Computed values

M06-SX run on TaS2 (space group R-3m), at 6 GPa finished: calculated band gap = 0.00 eV
DFT (LDA) run on BaCaNH (space group P63mc) finished: volume = 18.1 Å³ per atom
DFT (PBEsol) run on Mg₂Au₅P₂ (space group P4/mmm, #123) (remark: without LO-TO splitting) finished: highest zone-center phonon frequency = 389 cm⁻¹
BEEF-vdW run on MoRuCoAl (space group Pmmm, #47) finished: orbital moment of the most magnetic element = 0.060 μB
r²SCAN+D3(BJ) run on VS2 (space group P-6m2) finished: reflectance at 589 nm = 41.35 %, refractive index at 589 nm = 3.853, extinction coefficient at 589 nm = 1.651, refractive index at 193 nm = 1.220, extinction coefficient at 193 nm = 1.870
DFT (r2SCAN) run on Pt₅Cu (space group P6̄m2, #187) finished: volume = 14.8 Å³ per atom
DD-PBE0 run on Cd₃ZnSe₄ (space group R3m, #160) finished: calculated smallest direct gap = 1.534 eV
PET-OMat-S (machine-learned potential) run on K2MgCl2Br2 (space group I4/mmm) finished: elastic constant C44 = 6.14 GPa, Poisson's ratio (Hill average) = 0.291, longitudinal speed of sound in a polycrystal = 3.520 km/s, transverse speed of sound in a polycrystal = 1.912 km/s, elastic Debye temperature = 204.1 K
vdW-DF-C09 run on SbAlPAs (space group R3m, #160) finished: volume = 23.9 Å³ per atom
BEEF-vdW run on VCrPt₆ (space group P4/mmm, #123), +0.75% isotropic strain within the (001) plane finished: volume = 15.4 Å³ per atom
DFT (LDA) run on Cs₂MoF₆ (space group P3̄m1, #164) finished: formation energy = -2.91 eV per atom
AM05 run on HfSiO₄ (space group I4₁/amd, #141), +0.5% [001] uniaxial strain (remark: doubtful) finished: mean electron effective mass = 3.02 electron masses
r²SCAN+D3(BJ) run on C₁₄H₆Mn₂O₆ (space group P1̄, #2), at 3 GPa finished: volume = 10.0 Å³ per atom [measured: C14H6Mn2O6 (P-1) at ambient pressure: volume 12.14 Å³/atom (150 K, diffraction)]
LDA+U run on InCrGaF₆ (space group C2, #5) finished: largest spin moment on one atom = 3.760 μB
GLLB-SC run on Sn₂H₂Cl₄ (space group P2₁/c, #14) finished: calculated band gap = 5.14 eV
hybrid DFT (HSE06) run on Ag₂In₅ (space group C2/m, #12) (remark: doubtful: it includes the strain energy of another functional's geometry) finished: formation energy = 0.02 eV per atom
MGGAC run on WPd₂NiGe₂ (space group P4̄m2, #115), at 3 GPa finished: calculated band gap = 0.00 eV
MEAM (force field) run on Co₃Fe₂Ni₂ (space group Imm2, #44), at 15 GPa finished: volume = 10.6 Å³ per atom
SOGGA11 run on C2CuN2Se2 (space group C2/m), at 2 GPa (remark: doubtful) finished: net magnetic moment = 0.00 μB per atom
r²SCAN+D3(BJ) run on Al₂Se₃S₂ (space group Cm, #8), [010] axis strained by +2%, remaining dimensions unchanged (remark: doubtful) finished: hole mass (harmonic mean over directions) = 3.315 m_e
hybrid DFT (HSE06) run on MoCo₃ (space group P6̄m2, #187) (remark: doubtful: it relaxed to a cell whose proportions differ from the given one's by over 8%) finished: volume = 13.2 Å³ per atom [measured: MoCo3 (P63/mmc): volume 11.69 Å³/atom (diffraction)]
DFT (r2SCAN) run on Pb2SrCaSe4 (space group P2/m) finished: formation energy = -1.49 eV per atom
HLE17 run on Al3Ga2P2As3 (space group Cm) finished: hole mass (harmonic mean over directions) = 0.308 m_e
hybrid DFT (HSE06) run on TiPt₆Ge₆ (space group P6/mmm, #191) finished: calculated band gap = 0.00 eV
vdW-DF2 run on Ga₄AlBAs₆ (space group P3m1, #156), -1% isotropic strain within the (112̄0) plane finished: energy relative to the unstrained cell = 1.819 meV/atom, mean in-plane stress, positive in tension = -1.215 GPa
SevenNet-l3i5 (machine-learned potential) run on NbW₃Ni₄Ge₄ (space group Pm, #6), +1.5% isotropic strain within the (001) plane finished: energy relative to the unstrained cell = 3.730 meV/atom, mean in-plane stress, positive in tension = 2.819 GPa
MGGAC run on Zr2TiCN2 (space group P3m1), +1.2% shear strain between [0001] and [1-100] finished: density of states within about 0.2 eV of the Fermi level = 0.312 states/eV per atom
DFT (PBEsol) run on RuPd₄CoSi₃ (space group Amm2, #38) finished: density = 9.304 g/cm³, mean distance to the nearest neighbour = 2.343 Å, lattice constant a = 3.679 Å, lattice constant b = 10.67 Å, lattice constant c = 6.090 Å, mean distance from the Co site to its 4 nearest neighbours = 2.295 Å
DFT (PBEsol) run on In3Ga5As8 (space group R3m), R3m order with 25% unlike pairs finished: energy relative to the R3m order with 38% unlike pairs = -0.410 meV/atom
hybrid DFT (HSE06) run on LiCaLuF₆ (space group P3, #143), +1.6% [11̄00] uniaxial strain finished: calculated smallest direct gap = 10.20 eV
r²SCAN+D3(BJ) run on MoW₃S₈ (space group Imm2, #44), -1% [100] uniaxial strain finished: longest distance from W to its first shell of neighbours = 2.408 Å, mean transverse strain = 0.185 %
DFT (r2SCAN) run on InHfZr₂N₄ (space group P2/m, #10) finished: volume = 12.1 Å³ per atom